Computed values

With DFT (PBEsol), we obtain for a freestanding sheet of InGaSe$_2$ (remark: without LO-TO splitting) a highest-frequency Γ mode without LO–TO splitting of 267 cm-1.
Calculations on tausonite (SrTiO$_3$) (-1.5% uniaxial strain along [001], other dimensions held) with DFT (PBEsol) (remark: without LO-TO splitting) yield a highest-frequency Γ mode without LO–TO splitting of 570 cm-1. As measured, unstrained SrTiO3 (cubic perovskite, Pm-3m) has a highest zone-centre phonon of 546 cm⁻¹ (earlier experimental reports).